r2SCAN+U predicts that ZnMnTiO₄ in Imma has a computed energy gap of 0.63 eV.
PET-OMat corrected by r2SCAN+U gives Sr₂CeZrO₆ in P2₁/c (temperature: 2400) a mean linear thermal expansion coefficient from 300 to 2400 K by molecular dynamics with a DFT-corrected potential of 12.9 ppm/°C.
r2SCAN predicts that Mn₃ThN₄ in I4̄2m has a ΔHf of -0.86 eV atom⁻¹.
r2SCAN predicts that Mg2Zr2C in P-3m1 has a net magnetic moment μ of 0.00 Bohr magnetons per atom.
r2SCAN+U predicts that Mn3AuO6 in P2/m has a volumetric mass density of 6.25 g/cc, a signed distance to the hull of all other phases (positive above) of 71 meV/atom and a Fermi-level density of states of 0.04 per eV per atom.
PBE predicts that KFeSiO4 in P63 has a ΔHf of -2.09 eV atom⁻¹.
r2SCAN+rVV10 predicts that TiSb2 in I4/mcm has a ΔHf of -0.45 eV atom⁻¹.
rev-vdW-DF2 gives ScOCl in P4/nmm an average volume per atom of 16.1 Å³ per atom.
HSE06 gives CaPbTe₂ in P4/mmm a computed energy gap of 1.39 eV.
PBE gives SrNiO₂ in Cmcm a maximum local moment m_max of 0.41 μB, a spontaneous magnetization of 0.10 T, a spin polarization ratio at the Fermi energy (absolute value) of 43 % and an energy advantage of parallel spin alignment over the best alternative arrangement of 0.0 meV per magnetic atom.
r2SCAN gives Cu3(BO3)2 in P-62m an average volume per atom of 15.8 Å³ per atom. When Cu3(BO3)2 (P-1) is measured, the volume is 10.25 Å³/atom (diffraction).
r2SCAN+U predicts that LiCr₂F₆ in C2/c has a maximum local moment m_max of 3.18 μB, a spontaneous magnetization of 0.82 T and an energy advantage of parallel spin alignment over the best alternative arrangement of 3 meV per magnetic atom.
r2SCAN predicts that Sc₂Mn₃Be in Pmma has a volumetric mass density of 4.59 g/cc, a signed distance to the hull of all other phases (positive above) of -4 meV/atom, an E_coh of 3.74 eV atom⁻¹ and a Fermi-level density of states of 0.53 per eV per atom.
PBEsol predicts that TiNbCo₂Sn₂ in P4̄m2 has a computed energy gap of 0.00 eV.
PBE predicts that Nd₂CrN₃ in Immm (remark: 4f moments left out) has a net magnetic moment μ of 0.00 Bohr magnetons per atom.
PBE gives Ag2Bi6Te5S5 in Pm a volumetric mass density of 6.95 g/cc, a signed distance to the hull of all other phases (positive above) of 27 meV/atom and an E_coh of 2.89 eV atom⁻¹.
r2SCAN predicts that MgZnHf2N4 in Pm has a net magnetic moment μ of 0.00 Bohr magnetons per atom.
r2SCAN gives Gd₄As₃Te in Pm3̄m a volumetric mass density of 7.66 g/cc, an E_coh of 5.06 eV atom⁻¹ and a Fermi-level density of states of 0.24 per eV per atom.
r2SCAN predicts that Na₆CdSn₂ in P6̄2m has an average volume per atom of 27.7 Å³ per atom.
PBE gives BaOs₂P₂ in I4/mmm a volumetric mass density of 9.47 g/cc, a signed distance to the hull of all other phases (positive above) of -107 meV/atom, an E_coh of 5.82 eV atom⁻¹ and a Fermi-level density of states of 0.39 per eV per atom.
PBE predicts that NaMnVO4 in Cmcm has a computed energy gap of 1.43 eV.
r2SCAN predicts that Mn₅PtSn₂ in Amm2 has a volumetric mass density of 8.87 g/cc, a signed distance to the hull of all other phases (positive above) of 54 meV/atom, an E_coh of 3.75 eV atom⁻¹ and a Fermi-level density of states of 0.50 per eV per atom.
r2SCAN gives Eu₂Al₃Sn₃ in Pmmm a maximum local moment m_max of 6.76 μB, a spontaneous magnetization of 0.00 T, a spin polarization ratio at the Fermi energy (absolute value) of 0.0 % and an energy advantage of parallel spin alignment over the best alternative arrangement of -28 meV per magnetic atom.
r2SCAN predicts that CrMo₂Cl₉ in P1 has an average volume per atom of 22.9 Å³ per atom.